trigonal ordered Si0.5Ge0.5 (P3m1), +3.6% [11-20] uniaxial strain by DFT (PBEsol) -> V/N 21.8 Å3/atom
triclinic AsIn5NP3 (P1), ordered variant in Cm by DFT (PBE) -> V/N 24.6 Å3/atom
cubic hafnium nitride (F-43m), (001) biaxial strain, ε = +1.2% by DFT (PBEsol) -> V/N 14.6 Å3/atom [experimental value: unstrained HfN (Fm-3m): volume = 11.53 Å³/atom (diffraction)]
trigonal Al3NiRu2 (P-3m1) by DFT (PBE) -> V/N 13.0 Å3/atom
rhombohedral MoN5Nb2Zr2 (R3m) by DFT (PBEsol) -> V/N 10.8 Å3/atom
Pb2ZrTiO6 (Pmm2) by MACE-MPA-0 (machine-learned potential) (remark: doubtful: it relaxed to a cell whose proportions differ from the given one's by over 8%) -> V/N 14.7 Å3/atom
tetragonal HfO4W (P4/mmm) by DFT (PBE) -> V/N 10.5 Å3/atom
hcp lanthanum, initial structure: hcp by r2SCAN meta-GGA -> V/N 38.0 Å3/atom [experimental value: La (Fm-3m): volume = 37.30 Å³/atom (diffraction)]